DFT results

Task: estimate the PET-OMat-S (machine-learned potential) result for trigonal Ga2NP (P3m1, No. 156) (same cell size and shape as Al2NP).
Answer: lowest optical phonon at the zone centre (negative if imaginary) 85.92 cm⁻¹

Q: What does PBE give for a 2D sheet of MgO2Sn (isotropic in-plane strain of -2%) (remark: doubtful)?
A: The hole mass (harmonic mean over directions) is 1.527 m_e.

Task: estimate the PBEsol result for CuSeO4 (Cmcm).
Answer: largest spin moment on one atom 0.634 μB
When CuSeO4 (Pnma) is measured, the ordered moment is 0.9 μB (for Cu, give or take 0.1, at 7.2 K, by neutron diffraction, on a powder).

Q: What does PBE give for zinc-blende Si0.5Ge0.5 (+1.5% (001) biaxial strain, out-of-plane dimension fixed)?
A: The mean distance to the nearest neighbour is 2.455 Å, the shortest distance from Si to its first shell of neighbours is 2.455 Å and the longest distance from Si to its first shell of neighbours is 2.455 Å.

Q: What does CHGNet 0.3.0+D3(BJ) (machine-learned potential) give for 2H-Se2W (+3% [11-20] uniaxial strain, lateral dimensions fixed)?
A: The lowest optical phonon at the zone centre (negative if imaginary) is 12.70 cm⁻¹.

Q: What does GW (G0W0@PBE) give for trigonal GaN3ScY (P3m1, No. 156)?
A: The calculated band gap is 1.58 eV.

Task: estimate the LDA result for monoclinic Mo3S7SeV (Cm, No. 8) (at 2 GPa) (remark: doubtful).
Answer: density of states within about 0.4 eV of the Fermi level 0.252 states/eV per atom

Q: What does PET-OMAD-S (machine-learned potential) give for orthorhombic ordered Ba2MgInSi1.5Ge0.5 (Fmm2, No. 42) (ε_[001] = +0.5%, uniaxial)?
A: The volume is 29.8 Å³ per atom.